First-principles data

crystal & symmetry & case & functional & remark & result & measured \\
\hline
Li$_{2}$ScSbS$_{4}$ & C2/m & - & LDA & - & hole effective mass (harmonic mean over directions) 0.564 m_0 & - \\
PbBi$_{2}$ZrO$_{6}$ & R32 & - & PBEsol & - & hole effective mass (harmonic mean over directions) 0.616 m_0 & - \\
InScO$_{3}$ & P6$_{3}$/mmc & - & MACE-MPA-0 (machine-learned potential) & - & V/N 13.2 A^3/atom & - \\
ordered W$_{0.5}$Mo$_{0.5}$SSe & - & 2D sheet, uniaxial Δa/a$_{0}$ = +3.2%, with a the shortest lattice vector & r2SCAN & - & electron affinity χ 4.28 eV & - \\
Laves phase RbBi$_{2}$ & - & - & r2SCAN & doubtful & density of states within about 0.2 eV of the Fermi energy 0.646 states/eV per atom & - \\
ordered W$_{0.5}$Mo$_{0.5}$Te$_{2}$ & - & 2D sheet, +2% in-plane biaxial strain & PBEsol & - & hole effective mass (harmonic mean over directions) 0.494 m_0; strain energy E$_{s}$ 9.184 meV per atom; avg. in-plane σ$_{2D}$ (tension > 0) 2.061 N/m & - \\
CrFePtNi & Pmm2 & +0.75% (100) biaxial strain & r2SCAN & - & magnetic moment 0.02 Bohr magnetons per atom & - \\
NaSr2CBr & P4mm & - & PBEsol & - & density of states within about 0.2 eV of the Fermi energy 0.320 states/eV per atom & - \\
LiLaMn$_{2}$O$_{6}$ & Pmc2$_{1}$ & - & PBE+U & - & maximum spin magnetic moment on a single atom 3.220 Bohr magnetons & - \\
GeZrO$_{3}$ & Pm-3m & with the lattice vectors of SnZrO$_{3}$ & LAK & - & bulk elastic modulus 144 GPa & - \\
ordered Cd$_{0.25}$Zn$_{0.75}$S$_{0.75}$Se$_{0.25}$ & P3m1 & +4.5% (0001) biaxial strain & GLLB-SC & - & theoretical E$_{g}$^dir 2.517 eV & - \\
SnWO5 & I4mm & - & MACE-MPA-0 (machine-learned potential) & - & V/N 19.4 A^3/atom & - \\
ordered ZnS$_{0.5}$Se$_{0.5}$ & P-4m2 & - & PBE & without LO-TO splitting & maximum zone-center phonon frequency (no LO-TO splitting) 270 1/cm & - \\
GeSSe & P3m1 & +1% uniaxial strain parallel to [1-100] & PET-MAD-S 1.6+D3(BJ) (machine-learned potential) & - & strain energy E$_{s}$ 0.630 meV per atom; longitudinal stress in uniaxial tension (+) or compression (−) 0.983 GPa & - \\
Ti$_{3}$Co$_{2}$NiSi$_{3}$ & Amm2 & +3% uniaxial strain parallel to [100] & PBEsol & - & V/N 12.8 A^3/atom & - \\
KH$_{2}$PO$_{3}$S & Cm & - & PBEsol & - & electron band mass 0.45 m_0 & - \\
Eu6Zn15Al8Si & Fm-3m & - & PBE+U & - & a 13.32 angstrom & - \\
ordered Ti$_{0.5}$Zr$_{0.5}$O$_{2}$ & R-3m & - & PBEsol & - & theoretical E$_{g}$ 1.75 eV & Ti0.5Zr0.5O2 (alloy, Pbcn): band gap = 3.65 eV (diffuse reflectance at room temperature) \\
MgCuBiBr & P4/mmm & - & PET-OMat-S (machine-learned potential) & without LO-TO splitting & maximum zone-center phonon frequency (no LO-TO splitting) 194 1/cm & - \\
CoZnO$_{2}$ & P3m1 & P3m1 ordered phase, 17% dissimilar pairs & HSE06 & - & maximum spin magnetic moment on a single atom 2.672 Bohr magnetons & - \\
K$_{3}$TaO$_{8}$ & I-42m & +1.5% (001) biaxial strain & r2SCAN & without LO-TO splitting & maximum zone-center phonon frequency (no LO-TO splitting) 901 1/cm & unstrained K3TaO8 (I-42m): highest zone-centre phonon = 833 cm⁻¹ (powder, room-temperature Raman) \\
ordered Sn$_{0.25}$Ge$_{0.75}$ & P3m1 & - & HSE06 & doubtful: the k-points may have missed a band edge, or a crossing of bands & theoretical E$_{g}$^dir 0.397 eV & - \\
Cs2Au2I3Cl3 & Fmm2 & - & HSE06@PBE & - & theoretical E$_{g}$^dir 1.069 eV & - \\
NbWS$_{3}$Se & P3m1 & - & LDA & - & density of states within about 0.2 eV of the Fermi energy 0.436 states/eV per atom & - \\